orthorhombic Cd2ZnSe3 in Cmc21
functional: DFT-r2SCAN
calculated Eg^dir: 1.226 eV
experimental value: Cd2ZnSe3 (alloy, P63mc): band gap 1.99 eV (295 K, photoluminescence)

orthorhombic RuCo2NiPtAl5 in Amm2
functional: PBEsol+DMFT
maximum dynamically screened moment of a d shell in the paramagnetic state: 0.270 Bohr magnetons
highest instantaneous on-site magnetic moment of the d electrons: 1.347 Bohr magnetons
quasiparticle mass enhancement: 1.342

cubic MnRhTe(1 1 0) surface in F-43m, 6.4 Å film
functional: WC
density of states within about 0.2 eV of the Fermi energy: 0.449 states/eV per atom
spin polarization near the Fermi level: 88.93 %
highest spin magnetic moment among all atomic sites: 4.004 Bohr magnetons

monoclinic Sc2Al3Ge2 in C2/m
functional: DFT-PBEsol
ΔHf: -0.54 eV/atom

YBr3, neutral Br vacancy in a sheet, 32-atom cell, Br-rich
functional: MACE-MPA-0 (machine-learned potential)
formation enthalpy: 2.94 eV

hexagonal Ir3Co(11-20) surface in P-6m2, 6.7 Å film
functional: DFT-HSE06
density of states within about 0.2 eV of the Fermi energy: 0.543 states/eV per atom
spin polarization near the Fermi level: -2.33 %
highest spin magnetic moment among all atomic sites: 2.304 Bohr magnetons

monoclinic Ti6C5O in C2/m, neutral titanium-site vacancy (V_{Ti}) (site 2 of 2), 36-atom cell
functional: HISS
density of states within about 0.4 eV of the Fermi energy: 0.123 states/eV per atom

Ti6Ru7Al16 in Fm-3m, neutral Al vacancy (13-fold site), 29-atom cell
functional: rev-vdW-DF2
density of states within about 0.4 eV of the Fermi energy: 0.626 states/eV per atom

orthorhombic Ti2RuNiGe2 in Pmn21, substitutional indium on the germanium site (In_{Ge}) (next to 1 Ni, 3 Ru and 5 Ti), 1 in 8
functional: DFT-r2SCAN
energy of substitution: 2.14 eV

cubic NbW(1 1 1) surface in Fd-3m, 18.5 Å film
functional: HISS
density of states within about 0.2 eV of the Fermi energy: 0.673 states/eV per atom

Ca2AgGa6Sn in C222, Ti substituting for Ca, 1 in 6
functional: SOGGA11
density of states within about 0.4 eV of the Fermi energy: 0.340 states/eV per atom

tetragonal YPt2GaSi in P4/nmm
functional: PET-OMAD-S (machine-learned potential)
average volume per atom: 17.3 Å³ per atom

orthorhombic Mg2Pd8Zn in Cmmm, substitutional cadmium on the magnesium site (Cd_{Mg}), 1 in 6
functional: r2SCAN+SOC
density of states within about 0.4 eV of the Fermi energy: 0.701 states/eV per atom

CoNi2, (001) slab, about 10 Å thick
functional: HSE03
remark: doubtful
spin polarization near the Fermi level: -52.36 %

PuH3 in P63/mmc, C substituting for H (9-fold site), 16.7% C
functional: LDA (VWN)
remark: not the ground state
density of states within about 0.4 eV of the Fermi energy: 1.225 states/eV per atom
spin polarization near the Fermi level: 90.68 %
net μ_spin per cell: 8.864 Bohr magnetons
highest spin magnetic moment among all atomic sites: 4.272 Bohr magnetons

Mn2CoAl in F-43m, Rh substituting for Co, 1 in 8
functional: r2SCAN0
calculated E_LUMO − E_HOMO: 0.000 eV
net μ_spin per cell: 64 Bohr magnetons
highest spin magnetic moment among all atomic sites: 3.833 Bohr magnetons

tetragonal Ga4AsSb3 in P-4m2, substitutional aluminum on the gallium site (Al_{Ga}) (next to 2 As and 2 Sb), 1 in 16
functional: HSEsol
calculated largest energy gap near the Fermi level: 0.645 eV
calculated E_LUMO − E_HOMO: 0.645 eV
experimental value: undoped GaAs0.25Sb0.75 (alloy, F-43m): band gap 0.68 eV (polycrystal, 300 K, optical)

PdSeS in P213
functional: DFT-PBEsol
average volume per atom: 18.1 Å³ per atom

Cs2InCrI6 in Fm-3m
functional: DFT (LDA)
remark: not the ground state
calculated band gap: 0.70 eV

Nb2Sn in I4/mmm, (001) surface, 13.6 Å film
functional: r2SCAN+SOC
E_vac − EF: 3.60 eV

trigonal Rb2NaMnH6(11-20) surface in P-3m1, 5.9 Å film
functional: DFT-r2SCAN
calculated band gap: 0.73 eV

orthorhombic MgScCrS4 in Imma, neutral scandium-on-magnesium antisite defect (Sc_{Mg}), 28-atom cell
functional: DFT-HSE06
calculated largest energy gap near the Fermi level: 1.861 eV
calculated E_LUMO − E_HOMO: 0.000 eV
net μ_spin per cell: 13 Bohr magnetons
highest spin magnetic moment among all atomic sites: 3.198 Bohr magnetons

tetragonal Sr2PdAg3Zn4 in P-4m2
functional: DFT-r2SCAN
unit cell dimension a: 4.557 Å
lattice parameter c: 10.21 Å

MgMnPd6 in I4mm
functional: AM05
remark: doubtful: it includes the strain energy of another functional's geometry
ΔHf: -0.30 eV/atom

rhombohedral CsLaIn2I6 in R3, substitutional cadmium on the indium site (Cd_{In}) (site 1 of 2), 25% Cd
functional: DFT-PBEsol
remark: doubtful: the moment doesn't fit the electron count, so bands are partly filled on this k-mesh
net μ_spin per cell: 0.777 Bohr magnetons
highest spin magnetic moment among all atomic sites: 0.299 Bohr magnetons

tetragonal Cd3SnSe4(1 0 0) surface in I-42m, 6.2 Å film
functional: r2SCAN+D3(BJ)
remark: doubtful: it includes the strain energy of another functional's geometry
surface energy σ: 0.64 J/m²

Bi8Te3SeS2 in Pm
functional: r2SCAN+D3(BJ)
energy relative to the composition-weighted average of Bi4Se2S and Bi4Te2S in their R-3m forms: 1.760 meV atom⁻¹

orthorhombic HfTi2N2(0 1 0) surface in Immm, 4.1 Å film
functional: DFT-HSE06
calculated band gap: 0.00 eV

Li2MnBr4 in Cmmm, Pt substituting for Li, 1 in 8
functional: DFT-r2SCAN
energy of substitution: 5.10 eV

orthorhombic LiNb4O6 in Pmmm
functional: DFT-PBEsol
density of states within about 0.4 eV of the Fermi energy: 0.275 states/eV per atom

tetragonal tantalum diboride(1 0 0) surface in I41/amd, 6.4 Å film
functional: DFT-HSE06
density of states within about 0.2 eV of the Fermi energy: 0.114 states/eV per atom

fluorite-type AuGa2(1 1 1) surface, 7.0 Å film
functional: DFT-r2SCAN
calculated band gap: 0.00 eV
experimental value: bulk AuGa2 (CaF2 type, Fm-3m): band gap 0 eV (a metal, no gap)